PBE0 gives zinc-blende BP (space group F-43m) (-1.5% biaxial strain in the (111) plane) a calculated VBM–CBM gap of 2.8 eV. Experiment gives unstrained BP (F-43m) a band gap of 2.0 eV (300 K).
PW91 gives CSnTi2 MAX phase an electronic density of states near the Fermi level (within about 0.2 eV) of 0.458 states/eV per atom.
DFT-PBEsol gives B3NP2 (space group Imm2) (remark: without LO-TO splitting) a highest optical phonon frequency at Γ of 973 cm-1.
PBE0@PBE gives cubic AsB ((110) biaxial strain, ε = +2.4%) a calculated VBM–CBM gap of 2.3 eV. As measured, unstrained AsB (zincblende, F-43m) has a band gap of 1.82 eV.
DFT-PBEsol predicts that delafossite CuInO2 (space group R-3m) (P = 3 GPa) has a bulk modulus B_0 of 151 GPa.
PET-OMAD-S (machine-learned potential) gives TaW2Nb (space group F-43m) a formation energy of -0.1 eV per atom.
DFT-PBEsol predicts that As2CaMg2 (space group P-3m1) ((0001) in-plane biaxial strain of +1.5%, no out-of-plane cell relaxation) has a mean nearest-neighbor separation of 2.754 Å, a minimum first-shell distance around As of 2.673 Å and a d_max from As to its first coordination shell of 3.081 Å.
DFT-PBE predicts that AlNi (space group R-3m) has an electronic density of states near the Fermi level (within about 0.2 eV) of 0.393 states/eV per atom and a Fermi velocity averaged over the Fermi surface of 6.399 10⁵ m/s.